DFT results

1. orthorhombic PtNi2 intermetallic (Cmcm), (010) facet, 11.0 Å film: optB88-vdW work function 5.2 eV
2. Sn2GeSi (P-6m2), Sb substituting for Si, 1 in 8: r2SCAN (remark: doubtful) substitution energy 0.4 eV
3. hexagonal lanthanum copper zinc silicide La2CuZnSi2 (P-6m2), neutral V_{Si} defect (next to 3 Zn), 24-atom cell: HSE06 density of states within about 0.4 eV of the Fermi level 0.603 states/eV per atom
4. triclinic Sn3Si5C6Ge2 (P1), Pb_{Si} defect (site 5 of 5), 1 in 10: r2SCAN (remark: doubtful: the cells may differ in a second way, such as a distortion that only some of them made, so their differences needn't come from the stated change) lattice constant a 3.372 Å, lattice constant b 6.448 Å, lattice constant c 11.89 Å, mean distance from the doped site to its 4 nearest neighbours 2.452 Å, change in volume per atom 5.133 %
5. calcium chromium oxide CaCrO3, thin film exposing the (001) face, about 8 Å thick, with Se for the outermost O: r2SCAN density of states within about 0.2 eV of the Fermi level 0.352 states/eV per atom, spin polarisation near the Fermi level 100 %, largest spin moment on one atom 2.634 μB
6. orthorhombic bismuth cobaltite (Pnma), (100) facet, 10.9 Å film: r2SCAN electron affinity 4.6 eV
7. hexagonal boron nitride (P-6m2): optPBE-vdW volume 9 Å³/atom; vs experimental value: BN (F-43m): volume = 5.91 Å³/atom (diffraction)
8. monoclinic tungsten molybdenum oxide WMoO6 (Pm), atomically thin sheet, 1 layer: r2SCAN+rVV10 mean distance to the nearest neighbour 1.776 Å, height between the outermost atoms 6.335 Å, lattice constant a 3.704 Å, lattice constant b 3.811 Å